Computed values

With r2SCAN+D3(BJ), we obtain for simple cubic Bi (remark: doubtful) a mean Fermi velocity of 17.32 10⁵ m/s.

Calculations on VNa3O4 (space group I-42m) (under biaxial strain of +2.4% in the (001) plane) with PBE yield a lowest optical phonon at the zone centre (negative if imaginary) of 140.7 cm⁻¹, a mean electronic relative permittivity of 2.639, a long-wavelength refractive index (mean over directions) of 1.625 and a birefringence (extraordinary less ordinary index) of -0.009.

Calculations on Cu6AgCo (space group P4/mmm) (under biaxial strain of -1% in the (001) plane) with PBE (remark: doubtful) yield a density of states within about 0.2 eV of the Fermi level of 0.590 states/eV per atom, a spin polarisation near the Fermi level of -58.16 % and a mean in-plane stress, positive in tension of -1.304 GPa.

Calculations on NiAg11Sn3Sb (space group Pm) (-3% biaxial strain in the (100) plane, other dimensions held) with MACE-MPA-0 (machine-learned potential) yield an energy relative to the unstrained cell of 18.46 meV/atom and a mean in-plane stress, positive in tension of -5.767 GPa.

With r²SCAN, we obtain for Al6Cu2Rh (space group C2/m) a volume of 16 Å³/atom.

With PBE, we obtain for cubic LaAlO3 (space group Pm-3m) (+1% biaxial strain in the (111) plane) an energy relative to the unstrained cell of 2.850 meV/atom and a mean in-plane stress, positive in tension of 4.225 GPa.

With PBE, we obtain for WTaCAl (space group R3m) (remark: without LO-TO splitting) a top optical phonon of 693 cm-1.

With r²SCAN, we obtain for ZnGaInO4 (space group R3m) ((0001) in-plane biaxial strain of +1.5%, no out-of-plane cell relaxation) a mean electron mass of 0.20 m_e. In experiments on unstrained ZnGaInO4 (amorphous), the electron mass is 0.34 m_e.

With PBE+D3(BJ), we obtain for Ga4TeSe3 (space group P3m1) (under biaxial strain of +1% in the (0001) plane) a volume of 26 Å³/atom.

With PBE+D3, we obtain for Ga2Ca (space group P6/mmm) a volume of 22 Å³/atom.

With PBE, we obtain for lithium niobite (NbLiO2) (at 4.5 gigapascals) a hole mass (harmonic mean over directions) of 0.648 m_e.

With optB88-vdW, we obtain for Hg3PAs (space group P-6m2) a volume of 28 Å³/atom.

With PBEsol, we obtain for Ni2MgP (space group Pnma) (+0.5% strain applied along the [001] axis) a volume of 12 Å³/atom.

With r²SCAN, we obtain for t-Se a computed smallest direct gap of 1.512 eV. Measurements on Se (P3221) find a smallest direct gap of 1.95 eV (at an unstated temperature).

Calculations on Mo4S5Se3 (space group P3m1) (-2.4% biaxial strain in the (0001) plane) with GFN1-xTB (tight binding) (remark: doubtful: it relaxed to a cell whose proportions differ from the given one's by over 8%) yield a mean electron mass of 1.43 m_e.

Calculations on V2GeO (space group Cmmm) (at 8 gigapascals) with PBEsol yield a lattice constant a of 4.917 Å, a lattice constant b of 7.304 Å, a lattice constant c of 2.581 Å, a density of 6.827 g/cm³, a mean distance to the nearest neighbour of 2.091 Å and a shortest distance from Ge to its first shell of neighbours of 2.458 Å.

Calculations on rhombohedral BaTiO3 (space group R3m) (-2.4% uniaxial strain along [1-100]) with PBE yield a mean transverse strain of 0.902 %.

With r²SCAN, we obtain for NiCo (space group R-3m) a net moment of 1.2 μB/atom. Measurements on Co0.5Ni0.5 (alloy, Fm-3m) find a saturation moment per atom of 1.14 μB.

With PET-OMAD-S (machine-learned potential), we obtain for MoSTe (space group Pm) (remark: doubtful: it includes the strain energy of another functional's geometry) an energy of formation of -0.6 eV/atom.

With MACE-MPA-0 (machine-learned potential), we obtain for VTaN2 (space group P-6) an energy of formation of -0.9 eV/atom.

With PBE, we obtain for AgCoMo3Nb3 (space group R3) ((0001) in-plane biaxial strain of +1.5%, no out-of-plane cell relaxation) a mean distance to the nearest neighbour of 2.571 Å, a shortest distance from Ag to its first shell of neighbours of 2.863 Å and a longest distance from Ag to its first shell of neighbours of 2.894 Å.

With PBE+D3(BJ), we obtain for Ti2N2FBr (space group Pmm2) a volume of 15 Å³/atom.

Calculations on Hf2La2O7 (space group Cmc2_1) with SevenNet-l3i5 (machine-learned potential) yield a lowest optical phonon at the zone centre (negative if imaginary) of 34.50 cm⁻¹.

With optB88-vdW, we obtain for Ta2O5 (space group Pmmn) a volume of 14 Å³/atom. Experimentally, Ta2O5 (Pmmm) has a volume of 12.73 Å³/atom (diffraction).

With MACE-MPA-0+D3(BJ) (machine-learned potential), we obtain for InSc4AlN6 (space group C2/m) a lowest optical phonon at the zone centre (negative if imaginary) of 157.5 cm⁻¹.

With PET-OMat-S (machine-learned potential), we obtain for SnGeSi4N8 (space group Pm) (-2% biaxial strain in the (001) plane) a volume of 12 Å³/atom.

Calculations on SiGe (space group Pmna) (under biaxial strain of -1% in the (001) plane) with GFN1-xTB (tight binding) yield a computed smallest direct gap of 0.416 eV.

Calculations on VWZr2O8 (space group Cmmm) (under biaxial strain of -1.5% in the (001) plane) with PBEsol yield a density of states within about 0.4 eV of the Fermi level of 0.441 states/eV per atom, a spin polarisation near the Fermi level of 79.76 %, a largest spin moment on one atom of 1.590 μB, an energy relative to the unstrained cell of 3.452 meV/atom and a mean in-plane stress, positive in tension of -3.101 GPa.

Calculations on α-quartz SiO2 (space group P3121) with PBE+D3(BJ) yield a volume of 13 Å³/atom. In experiments on it, the volume is 12.57 Å³/atom (diffraction).

With PET-OMat-S (machine-learned potential), we obtain for AgCuAu2Na12O8 (space group Amm2) (under biaxial strain of -2% in the (001) plane) an energy relative to the unstrained cell of 4.402 meV/atom and a mean in-plane stress, positive in tension of -1.989 GPa.

Calculations on NbTiO4 (space group P2_1) with PBE yield a density of states within about 0.4 eV of the Fermi level of 0.449 states/eV per atom, a spin polarisation near the Fermi level of 38.29 % and a largest spin moment on one atom of 0.362 μB.

Calculations on AgLa (space group Pm-3m) with PBEsol yield a density of states within about 0.2 eV of the Fermi level of 1.061 states/eV per atom, a mean Fermi velocity of 4.704 10⁵ m/s, a shear modulus (Hill average) of 14.07 GPa, a Young's modulus (Hill average) of 39.07 GPa, an elastic constant C11 of 66.81 GPa and an elastic constant C12 of 54.25 GPa. Experimentally, AgLa (Pm-3m) has a C11 of 60.3 GPa (270 K, elastic constant measurement) and a C12 of 43.2 GPa (270 K, elastic constant measurement).